Calculations on triclinic Br5CdClIrRb (P1) with hybrid DFT (HSE06) yield a volume of 34.4 Å³/atom. With MS0, we obtain for tetragonal AlGaSe5 (I-4) (at a pressure of 2 GPa) a volume of 23.9 Å³/atom. Experiment gives Ge (Fd-3m) a volume of 22.64 Å³/atom (298 K, diffraction). With DFT (PBEsol), we obtain for orthorhombic Ge (Cmmm) (remark: doubtful) a volume of 18.4 Å³/atom. Calculations on triclinic HgMg5S2Se2Te2 (P1) with r²SCAN+D4+SOC yield a volume of 27.4 Å³/atom. Calculations on SrMgS2 (P4/mmm) with DFT (r2SCAN) yield a volume of 23.3 Å³/atom. With DFT (r2SCAN), we obtain for triclinic CdPSb3Si2Zn (P1) a volume of 26.4 Å³/atom. Measurements on unstrained Pd (Fm-3m) find a volume of 14.75 Å³/atom (diffraction). Calculations on Pd (Fm-3m) (+0.75% biaxial strain in the (111) plane) with rMS-RPBEl yield a volume of 14.9 Å³/atom. With rev-vdW-DF2, we obtain for PtPd2Ga (P4/mmm) a volume of 15.0 Å³/atom. With PET-MAD-S 1.6 (machine-learned potential), we obtain for tetragonal S2SeTeZn4 (I-4) ((100) plane strained biaxially by -2%) a volume of 22.0 Å³/atom. Calculations on FeB-type SiTi ((001) plane strained biaxially by +0.5%) with optB86b-vdW yield a volume of 14.9 Å³/atom. Calculations on trigonal AsAuGe (P3m1) with PET-OMat-S (machine-learned potential) (remark: doubtful: it relaxed to a cell whose proportions differ from the given one's by over 8%) yield a volume of 19.6 Å³/atom. Calculations on orthorhombic CuNbNi6 (Cmmm) (at a pressure of 8 GPa) with AM05 yield a volume of 10.9 Å³/atom.